GGA-PBEsol run on ordered In0.5Al1.5NP (P3m1) (remark: without LO-TO splitting) finished: maximum zone-center phonon frequency (no LO-TO splitting) = 682 cm^-1
r2SCAN meta-GGA run on Ag2BaMgO8V2 (P-3), +1.5% uniaxial strain along [1-100] (remark: without LO-TO splitting) finished: maximum zone-center phonon frequency (no LO-TO splitting) = 878 cm^-1
PET-OMAD-S (machine-learned potential) run on AgAlZr2 (P4/mmm) (remark: without LO-TO splitting) finished: maximum zone-center phonon frequency (no LO-TO splitting) = 321 cm^-1
r2SCAN meta-GGA run on SrRu2O6 (P-31m), -1.6% biaxial strain in the (10-10) plane (remark: without LO-TO splitting) finished: maximum zone-center phonon frequency (no LO-TO splitting) = 677 cm^-1; vs measured: unstrained SrRu2O6 (layered hexagonal, Ru honeycomb, P-31m): highest zone-centre phonon = 632.5 cm⁻¹ (powder, 300 K, polarized Raman)
GGA-PBEsol run on Hg3PbS2Te2 (Amm2) (remark: without LO-TO splitting) finished: maximum zone-center phonon frequency (no LO-TO splitting) = 274 cm^-1
r2SCAN+D3(BJ)-ATM run on MoO6Zn3 (R3), +2% biaxial strain in the (0001) plane (remark: without LO-TO splitting) finished: maximum zone-center phonon frequency (no LO-TO splitting) = 812 cm^-1
HISS run on CuNiSi2Zr (I-4m2) (remark: without LO-TO splitting) finished: maximum zone-center phonon frequency (no LO-TO splitting) = 519 cm^-1
PET-MAD-S 1.6 (machine-learned potential) run on AuBaPSr (F-43m) (remark: without LO-TO splitting) finished: maximum zone-center phonon frequency (no LO-TO splitting) = 152 cm^-1
r2SCAN meta-GGA run on As2Ga4NP (P-42m) (remark: without LO-TO splitting) finished: maximum zone-center phonon frequency (no LO-TO splitting) = 452 cm^-1
GGA-PBEsol run on CNbSnTi (P63mc) (remark: without LO-TO splitting) finished: maximum zone-center phonon frequency (no LO-TO splitting) = 634 cm^-1
PET-MAD-S 1.6 (machine-learned potential) run on FrCs3Br4 (Cmmm) (remark: without LO-TO splitting) finished: maximum zone-center phonon frequency (no LO-TO splitting) = 71 cm^-1
PET-OMAD-S (machine-learned potential) run on Cu2ZnSnSe4 (I-42m), -2.4% uniaxial strain along [110], other dimensions held (remark: without LO-TO splitting) finished: maximum zone-center phonon frequency (no LO-TO splitting) = 231 cm^-1; vs measured: unstrained Cu2ZnSnSe4 (I-4): highest zone-centre phonon = 236 cm⁻¹ (powder, Raman)
GGA-PBEsol run on ordered Ti0.5Hf0.5C (R-3m) (remark: without LO-TO splitting) finished: maximum zone-center phonon frequency (no LO-TO splitting) = 706 cm^-1
optB88-vdW run on RhSn2 (I4/mcm) (remark: without LO-TO splitting) finished: maximum zone-center phonon frequency (no LO-TO splitting) = 192 cm^-1
GGA-PBEsol run on ordered Al3Mo0.5W0.5Co2 (I4/mmm), on the lattice of Ti6MoWCo4 (remark: without LO-TO splitting) finished: maximum zone-center phonon frequency (no LO-TO splitting) = 397 cm^-1
MACE-MPA-0 (machine-learned potential) run on ZrRu2Sn (Fm-3m), -1% biaxial strain in the (001) plane (remark: without LO-TO splitting) finished: maximum zone-center phonon frequency (no LO-TO splitting) = 216 cm^-1